At the PET-OMat-S (machine-learned potential) level, Zr3AgAl3Si2 (space group P-62m, #189) shows a G_Hill of 34.86 GPa, an aggregate Young's modulus Y (VRH) of 95.36 GPa, an elastic modulus C11 of 151.5 GPa, an elastic modulus C12 of 119.6 GPa, an elastic modulus C13 of 89.84 GPa and an elastic modulus C33 of 178.0 GPa.

According to LDA, La2Zn2AsSbO2 (space group P4mm, #99) has a G_Hill of 27.26 GPa, an aggregate Young's modulus Y (VRH) of 73.13 GPa, an elastic modulus C11 of 167.6 GPa, an elastic modulus C12 of 45.53 GPa, an elastic modulus C13 of 49.03 GPa and an elastic modulus C33 of 93.67 GPa.

According to PET-OMat-S (machine-learned potential), Mg2SiSe4 (space group I-42m) has a G_Hill of 10.48 GPa, an aggregate Young's modulus Y (VRH) of 27.93 GPa, an elastic modulus C11 of 41.65 GPa, an elastic modulus C12 of 16.43 GPa, an elastic modulus C13 of 25.38 GPa and an elastic modulus C33 of 33.18 GPa.

At the PET-MAD-S 1.6 (machine-learned potential) level, ordered AlP0.25As0.25Sb0.5 (space group I-4, #82) shows a G_Hill of 34.72 GPa, an aggregate Young's modulus Y (VRH) of 87.42 GPa, an elastic modulus C11 of 92.04 GPa, an elastic modulus C12 of 44.27 GPa, an elastic modulus C13 of 45.23 GPa and an elastic modulus C33 of 90.68 GPa.

At the PET-OMAD-S+D3(BJ) (machine-learned potential) level, ordered Mg0.5Cd0.25Zn0.25Se (space group I-42m, #121) shows a G_Hill of 14.85 GPa, an aggregate Young's modulus Y (VRH) of 40.83 GPa, an elastic modulus C11 of 66.43 GPa, an elastic modulus C12 of 49.40 GPa, an elastic modulus C13 of 48.26 GPa and an elastic modulus C33 of 64.37 GPa.

At the PET-OMat-S (machine-learned potential) level, Ba2GaSi5In2 (space group Amm2, #38) shows a G_Hill of 20.78 GPa, an aggregate Young's modulus Y (VRH) of 54.98 GPa, a highest zone-center phonon frequency of the computed cell of 262.9 cm-1, a formation energy referenced to the I4mm phases of BaGa3In and BaSi3In of 14.73 meV per atom, an isotropic Poisson ratio (VRH) of 0.323 and a longitudinal sound velocity v_l (polycrystalline) of 4.014 km s⁻¹.

According to PET-OMat-S (machine-learned potential), Hf2Co (space group I4/mcm, #140) has a G_Hill of 28.18 GPa, an aggregate Young's modulus Y (VRH) of 78.93 GPa, an elastic modulus C11 of 187.7 GPa, an elastic modulus C12 of 150.7 GPa, an elastic modulus C13 of 87.55 GPa and an elastic modulus C33 of 180.5 GPa.

According to PBEsol, BTaO4 (space group F-43m, #216) has a G_Hill of 36.56 GPa, an aggregate Young's modulus Y (VRH) of 100.7 GPa, an elastic modulus C11 of 171.0 GPa, an elastic modulus C12 of 120.3 GPa and an elastic modulus C44 of 46.79 GPa.

At the r2SCAN level, ZrOSe (space group P4/nmm, #129) shows a G_Hill of 80.40 GPa, an aggregate Young's modulus Y (VRH) of 204.8 GPa, an elastic modulus C11 of 264.4 GPa, an elastic modulus C12 of 132.7 GPa and an elastic modulus C13 of 103.9 GPa.

At the PET-OMat-S+D3(BJ) (machine-learned potential) level, LuCuO2 (space group P63/mmc) shows a G_Hill of 57.30 GPa, an aggregate Young's modulus Y (VRH) of 150.4 GPa, an elastic modulus C11 of 213.1 GPa, an elastic modulus C12 of 59.33 GPa, an elastic modulus C13 of 91.60 GPa and an elastic modulus C33 of 332.1 GPa.

At the PBEsol level, barium aluminum tantalate (space group Fm-3m, #225) shows a G_Hill of 104.9 GPa, an aggregate Young's modulus Y (VRH) of 262.6 GPa, an elastic modulus C11 of 276.8 GPa, an elastic modulus C12 of 126.0 GPa, an elastic modulus C44 of 130.8 GPa and a highest zone-center phonon frequency of the computed cell of 782.1 cm-1.

According to MACE-MPA-0 (machine-learned potential), Sc2RhPt (space group P4/mmm, #123) has a G_Hill of 46.20 GPa, an aggregate Young's modulus Y (VRH) of 124.4 GPa, an elastic modulus C11 of 182.5 GPa, an elastic modulus C12 of 108.9 GPa, an elastic modulus C13 of 113.3 GPa and an elastic modulus C33 of 181.2 GPa.

According to PET-OMat-S (machine-learned potential), Mg2Ni3PdAl2 (space group I4mm, #107) has a G_Hill of 43.90 GPa, an aggregate Young's modulus Y (VRH) of 116.5 GPa, a highest zone-center phonon frequency of the computed cell of 343.7 cm-1, a formation energy referenced to the P4/mmm phases of MgNi2Al and MgPd2Al of 9.015 meV per atom, an isotropic Poisson ratio (VRH) of 0.327 and a longitudinal sound velocity v_l (polycrystalline) of 5.402 km s⁻¹.

At the PET-OMat-S (machine-learned potential) level, SrIn2Se4 (space group I422, #97) shows a G_Hill of 14.60 GPa, an aggregate Young's modulus Y (VRH) of 36.95 GPa, an elastic modulus C11 of 38.28 GPa, an elastic modulus C12 of 18.35 GPa, an elastic modulus C13 of 13.74 GPa and an elastic modulus C33 of 75.15 GPa.

At the PBEsol level, Ba3Mg2Cu2As4 (space group P-3m1, #164) shows a G_Hill of 36.54 GPa, an aggregate Young's modulus Y (VRH) of 89.55 GPa, an elastic modulus C11 of 106.6 GPa, an elastic modulus C12 of 32.99 GPa, an elastic modulus C13 of 30.04 GPa and an elastic modulus C33 of 91.56 GPa.

According to PET-OMat-S (machine-learned potential), ordered Ba0.5Ca0.5MoO4 (space group I-4, #82) has a G_Hill of 23.17 GPa, an aggregate Young's modulus Y (VRH) of 61.71 GPa, a highest zone-center phonon frequency of the computed cell of 821.1 cm-1, a formation energy referenced to the I41/a phases of BaMoO4 and CaMoO4 of 32.52 meV per atom, an isotropic Poisson ratio (VRH) of 0.332 and a longitudinal sound velocity v_l (polycrystalline) of 4.547 km s⁻¹.

At the PET-MAD-S 1.6 (machine-learned potential) level, Li2CaCl2Br2 (space group Cmmm) shows a G_Hill of 8.93 GPa, an aggregate Young's modulus Y (VRH) of 23.63 GPa, an isotropic Poisson ratio (VRH) of 0.323, a longitudinal sound velocity v_l (polycrystalline) of 3.479 km s⁻¹, a v_t (polycrystal) of 1.779 km s⁻¹ and a Debye temperature derived from elastic moduli of 205.9 K.

At the PBEsol level, La4Pd3PtBi4 (space group P-43m, #215) shows a G_Hill of 36.25 GPa, an aggregate Young's modulus Y (VRH) of 94.73 GPa, an elastic modulus C11 of 143.9 GPa, an elastic modulus C12 of 50.59 GPa, an elastic modulus C44 of 30.58 GPa and an isotropic Poisson ratio (VRH) of 0.307.

According to PET-OMat-S (machine-learned potential), Ti4NiCu (space group P4/mmm) has a G_Hill of 53.08 GPa, an aggregate Young's modulus Y (VRH) of 139.8 GPa, an elastic modulus C11 of 199.6 GPa, an elastic modulus C12 of 74.78 GPa, an elastic modulus C13 of 112.3 GPa and an elastic modulus C33 of 150.1 GPa.

According to PET-OMat-S (machine-learned potential), SnFe3Ge2 (space group P6/mmm, #191) has a G_Hill of 60.39 GPa, an aggregate Young's modulus Y (VRH) of 151.8 GPa, an elastic modulus C11 of 188.2 GPa, an elastic modulus C12 of 82.74 GPa, an elastic modulus C13 of 43.58 GPa and an elastic modulus C33 of 221.8 GPa.

At the PET-OMAD-S (machine-learned potential) level, vanadium aluminium carbide (space group R3m, #160) shows a G_Hill of 119.5 GPa, an aggregate Young's modulus Y (VRH) of 290.0 GPa, a total energy with respect to the P63/mmc structure of 13.49 meV per atom, an isotropic Poisson ratio (VRH) of 0.214, a longitudinal sound velocity v_l (polycrystalline) of 8.098 km s⁻¹ and a v_t (polycrystal) of 4.886 km s⁻¹. Measurements on V2AlC (211 MAX phase, P63/mmc) find a Poisson's ratio of 0.2. Measurements on V2AlC (P63/mmc) find a shear modulus of 116 GPa (polycrystal, ultrasonic speeds of sound), a Young's modulus of 277 GPa (polycrystal, ultrasonic speeds of sound), a longitudinal speed of sound of 7.989 km/s (polycrystal, ultrasonic speeds of sound) and a transverse speed of sound of 4.91 km/s (by ultrasonic pulse echo, on a polycrystal).

According to PET-OMat-S (machine-learned potential), B2NP (space group Pmn21) has a G_Hill of 191.9 GPa, an aggregate Young's modulus Y (VRH) of 447.8 GPa, an isotropic Poisson ratio (VRH) of 0.166, an empirically estimated Vickers hardness of 28.98 GPa, a longitudinal sound velocity v_l (polycrystalline) of 12.26 km s⁻¹ and a v_t (polycrystal) of 7.756 km s⁻¹.

According to PET-OMAD-S (machine-learned potential), NbMo2 (space group Cmcm) has a G_Hill of 78.88 GPa, an aggregate Young's modulus Y (VRH) of 211.7 GPa, an isotropic Poisson ratio (VRH) of 0.342, a longitudinal sound velocity v_l (polycrystalline) of 5.767 km s⁻¹, a v_t (polycrystal) of 2.828 km s⁻¹ and a Debye temperature derived from elastic moduli of 375.4 K.

At the PBEsol level, ScTiN (space group P-6m2, #187) shows a G_Hill of 84.41 GPa, an aggregate Young's modulus Y (VRH) of 209.0 GPa, an elastic modulus C11 of 312.0 GPa, an elastic modulus C12 of 80.60 GPa, an elastic modulus C13 of 42.86 GPa and an elastic modulus C33 of 253.5 GPa.